Computed values

* Ta₃Nb₂Rh (space group P4/mmm, #123): LDA (remark: doubtful: it includes the strain energy of another functional's geometry) ΔH_f -0.17 eV/atom
* alpha-NiMoO₄, (100)-plane biaxial strain: +2.4%: v2-sregTM total magnetic moment per atom 0.33 μB per atom
* EuCu₂Al₃ (space group P6/mmm, #191): HSE06 theoretical VBM–CBM gap 0.00 eV
* gamma-MoC (space group P-6m2): mBEEF DOS near E_F (about ±0.2 eV) 0.198 states/eV per atom, average electron speed at the Fermi level 5.892 10⁵ m/s
* Pu₂Co (space group P6̄2m, #189), (0001)-plane biaxial strain: +3.6%: PBEsol a-axis length 7.181 Å, c-axis length 3.896 Å, calculated density 15.66 g/cm^3, ⟨d_NN⟩ 2.761 Å, distance from plutonium to the closest atom in its first coordination shell 2.673 Å, maximum distance from Pu to its first-shell neighbors 3.766 Å; vs observed: unstrained Pu2Co (Fe2P type, P-62m): density = 14 g/cm³ (X-ray); unstrained Pu2Co (P-62m): a = 7.763, c = 3.648 Å (X-ray diffraction)
* half-Heusler TiPtGe (space group F4̄3m, #216): HSE06 theoretical VBM–CBM gap 1.64 eV
* LaCdGa (space group P6₃/mmc, #194): r²SCAN+D3(BJ) ΔH_f -0.57 eV/atom
* CaZn₂O₃ (space group Immm, #71), at a pressure of 20 GPa: rigid-ion Morse (force field) mean atomic volume 9.9 Å³/atom